Simulation summary

Crystal  Space group  Functional  Bulk modulus [GPa]  experimental value
Pt3Sn4  No. 166  r²SCAN  125  -
CaMg7Zn5  Imm2  r²SCAN  51  -
Zr2(PO4)3  No. 167  r²SCAN  89  -
nickel ditelluride (NiTe2)  No. 186  r2SCAN+rVV10  49  NiTe2 (P-3m1): bulk modulus = 53.3 GPa (synchrotron powder XRD at room temperature)
CaZn3Sn4O12  No. 204  r²SCAN  195  -
Zr5Sn3P  No. 193  r²SCAN  117  -
Ba3Pd2Sb4  No. 12  r2SCAN+rVV10  51  -
La3GaO6  Cmc21  r²SCAN  124  -
Ti5Ge3  No. 140  r²SCAN  133  -
MnAl10  Fd-3m  r²SCAN  84  -
Y6Al2C  No. 225  r²SCAN  61  -
Ba2ZnGe2OS6  No. 113  r²SCAN  46  -
BaGaIO6  No. 149  r²SCAN  98  -
Ba3Cd2Sb4  No. 12  r2SCAN+rVV10  37  -
α-Sr2Cu(BO3)2  -  r²SCAN  86  -
BaHfTe3  No. 62  r2SCAN+rVV10  39  -
Co2Pd2O7  No. 227  r2SCAN+U  179  -
6H-zinc selenide  -  r²SCAN  65  ZnSe (zincblende, F-43m): bulk modulus = 62 GPa (ultrasonic)
CoPd2O6  No. 162  r2SCAN+U+rVV10  81  -
BaMnRhO6  No. 149  r²SCAN  102  -
GdRe4Si2  No. 58  r²SCAN  251  -
Ba3NSe  No. 15  r2SCAN+rVV10  24  -
Dy3Sc2S7  C2/m  r²SCAN  88  -
BaYGa3O7  Cmm2  r²SCAN  103  -